| compound | space group | case | expt. | theory | result |
|---|---|---|---|---|---|
| Nb3N2 | R-3c | (01-15) surface plane | - | DFT-r2SCAN | surface energy 2.6 J m-2 |
| ScIn3 | I4/mmm | - | ScIn3 (Pm-3m): volume 22.18 Å³/atom (diffraction) | DFT-r2SCAN | V/N 23 Å^3/atom |
| Sc2CoZn | P4/mmm | (110) surface | - | DFT-r2SCAN | WF 3.8 eV |
| ternary skutterudite Co2Sn3Se3 | - | - | - | DFT-r2SCAN | V/N 21 Å^3/atom |
| NdFe12B6 | R-3m | - | - | DFT-r2SCAN | ρ 7.25 g cm⁻³; decomposition energy ΔE_d (compound minus competing phases) 67 meV per atom; DOS at the Fermi level 0.58 per eV per atom |
| V3C | Cmcm | - | - | DFT-r2SCAN | ΔH_f -0.4 eV atom⁻¹ |
| LiMnGe | F-43m | double counting: fixed, bands: r2scan, kelvin: 600 | - | r2SCAN+DMFT at 600 K with a fixed double counting | proportion of states on the magnetic ions at the poorer edge of the DMFT band gap, defined as 0 if the gap is absent or set by a broad band 0.00 %; DMFT lasting moment m averaged over the Mn sites 3.50 μ_B |
| VNiGe | Pnma | (101) surface plane | - | DFT-r2SCAN | WF 4.3 eV |